Simulation summary

When Zn4SSe2Te in R3m is calculated with DFT (PBEsol), the E_form is -0.37 eV/atom. When ordered Si0.5Ge0.5 in P-3m1 (under biaxial strain of -1.5% in the (0001) plane) is calculated with HSE06 hybrid DFT, the unit-cell parameter a is 3.848 Å, the c-axis lattice parameter is 6.484 Å, the crystal density is 4.022 g/cc, the average nearest-neighbor distance is 2.374 Å, the shortest center-to-vertex distance in the Ge coordination polyhedron is 2.396 Å and the longest center-to-vertex distance in the Ge coordination polyhedron is 2.407 Å. We ran evGW0@r2SCAN on Al2CO in I-42d and found that its calculated direct band gap is 3.711 eV. We ran r2SCAN meta-GGA on Sn3S2Se in Immm and found that its crystal density is 5.427 g/cc, its average nearest-neighbor distance is 2.912 Å, its unit-cell parameter a is 4.160 Å, its b is 5.891 Å, its c-axis lattice parameter is 12.47 Å and its average nearest-neighbor distance at the 6-coordinate Sn site is 2.942 Å. When BaSr5S2Se4 in Cm is calculated with DFT (PBEsol), the E_form is -2.11 eV/atom. We ran HSE06 hybrid DFT on Zr8AgAuGa2 in P422 and found that its V/N is 20.8 Å^3/atom. When InCuSn in F-43m is calculated with WC, the DOS within ~0.2 eV of E_F is 0.368 states/eV per atom and the average Fermi velocity is 11.59 10⁵ m/s. When SrLaGe4 in I-4m2 is calculated with DFT-LDA, the E_form is -0.63 eV/atom. When ZrRuTe in F-43m is calculated with r2SCAN meta-GGA, the V/N is 20.8 Å^3/atom. When PbSbO2I in P2_1/m is calculated with mBEEF, the calculated E_g is 2.70 eV. Experiment gives PbSbO2I (alloy, I4/mmm) a band gap of 2.48 eV (UV/Vis diffuse reflectance). When Nb2Co in I4/mcm (under biaxial strain of +1.5% in the (110) plane) is calculated with r2SCAN meta-GGA, the strain perpendicular to the (110) plane is -1.902 %. We ran SevenNet-0 (machine-learned potential) on Zn2SnO4 in I-42d and found that its ω_max(Γ) of the simulation cell is 645.1 cm⁻¹. We ran PET-OMAD-S (machine-learned potential) on MgSbS2Br in C2/m and found that its V/N is 22.7 Å^3/atom. We ran MACE-MPA-0+D3(BJ) (machine-learned potential) on NaAg3ZrSe4 in P-43m and found that its polycrystalline longitudinal sound velocity is 2.951 km/s, its shear sound speed (polycrystalline) is 1.008 km/s and its Debye characteristic temperature from elastic data is 113.9 K. We ran PET-OMAD-S (machine-learned potential) on InGa2BSb3P in Cm and found that its minimum optical phonon frequency ω_min at the Γ point (imaginary modes negative) is 28.04 cm⁻¹. We ran PET-MAD-S 1.6+D3(BJ) (machine-learned potential) on KLiSe in P-6m2 and found that its E_form is -1.38 eV/atom. We ran r2SCAN+D3(BJ)-ATM on Cs2HfCl4Br2 in I4/mmm (remark: without LO-TO splitting) and found that its top zone-centre optical mode is 310 cm⁻¹. When V2Tl in I4/mmm is calculated with MS1, the DOS within ~0.2 eV of E_F is 0.661 states/eV per atom and the average Fermi velocity is 3.743 10⁵ m/s. When BaSr2CaSe4 in P2/m is calculated with rev-vdW-DF2 (remark: without LO-TO splitting), the top zone-centre optical mode is 190 cm⁻¹. We ran PET-OMAD-S (machine-learned potential) on Ba2AuN in R3m and found that its E_form is -0.52 eV/atom. When Eu3Sn2Se2Te3 in R3m is calculated with MACE-MPA-0 (machine-learned potential), the Hill-averaged shear modulus G_H is 21.69 GPa, the Young's modulus (Voigt–Reuss–Hill average) is 54.84 GPa, the elastic tensor component C11 is 65.13 GPa, the elastic tensor component C12 is 21.63 GPa, the elastic tensor component C13 is 29.13 GPa and the elastic tensor component C33 is 58.61 GPa. When Al4NPAs2 in I-4 is calculated with GFN1-xTB (tight binding) (remark: without LO-TO splitting), the top zone-centre optical mode is 458 cm⁻¹. We ran PET-OMAD-S (machine-learned potential) on Al3BP3Sb in P3m1 and found that its E_form is -0.10 eV/atom. When NiZn8 in I4/mmm is calculated with r2SCAN meta-GGA, the V/N is 13.3 Å^3/atom.